DFT results

cubic O₃RuSr
functional: WC
average DOS within approximately ±0.2 eV of the Fermi level: 0.590 states/eV per atom
spin polarization P close to the Fermi level: 7.14 %
maximum local spin moment: 0.863 μ_B
lab value: O3RuSr (Pnma): ordered moment 1.4 μB (for Ru, neutron powder diffraction)

tetragonal In₂Se in I4/mmm, #139
functional: PBEsol
volume: 30.5 A^3/atom

TaTi2VSi4 in Pmm2, at 8 GPa
functional: optB88-vdW
calculated VBM–CBM gap: 0.00 eV

trigonal GdMn₂Sb₂ in P3̄m1, #164, P = 6 GPa
functional: PBE
(V − V0)/V0: -13.17 %

α-N₄Si₃, (0001) in-plane biaxial strain of +1.5%, no out-of-plane cell relaxation
functional: GFN1-xTB (tight binding)
hole effective mass mh* harmonically averaged over directions: 2.420 m₀

C11b NbSi₂ in I4/mmm, #139
functional: LDA
average DOS within approximately ±0.2 eV of the Fermi level: 0.319 states/eV per atom
average band velocity magnitude at EF: 6.635 10⁵ m/s

rhombohedral LaRh₃ in R3̄m, #166
functional: PBEsol
average DOS within approximately ±0.4 eV of the Fermi level: 0.941 states/eV per atom

trigonal Co₂Fe₃Ni in P3̄m1, #164
functional: PBEsol
formation energy: 0.02 eV atom⁻¹